## manganese(II) telluride (space group #194)
GGA-PBE results
mean Fermi velocity: 3.398 10⁵ m/s
largest spin moment on one atom: 3.764 μB
observed: ordered moment 4.62 μB (for Mn, at 2 K, by neutron diffraction, on a single crystal)

## Al₃In (space group #139), (001) plane strained biaxially by -2%
LDA results
remark: doubtful
mean Fermi velocity: 15.06 10⁵ m/s

## NaGe₃ (space group #221)
GGA-PBE results
remark: doubtful
mean Fermi velocity: 7.330 10⁵ m/s

## TaNbAsP (space group #44), (001) plane strained biaxially by +1.5%
WC results
mean Fermi velocity: 3.354 10⁵ m/s

## BaAu₂ (space group #191)
GGA-PBE results
mean Fermi velocity: 6.986 10⁵ m/s

## Mg₂PdZn (space group #123), -3% strain applied along the [110] axis
LDA results
remark: doubtful
mean Fermi velocity: 8.673 10⁵ m/s
energy relative to the unstrained cell: 5.065 meV/atom

## LaGe₃ (space group #221)
GGA-PBEsol results
remark: doubtful
mean Fermi velocity: 6.050 10⁵ m/s

## B11 TiAg
GGA-PBEsol results
remark: doubtful
mean Fermi velocity: 2.640 10⁵ m/s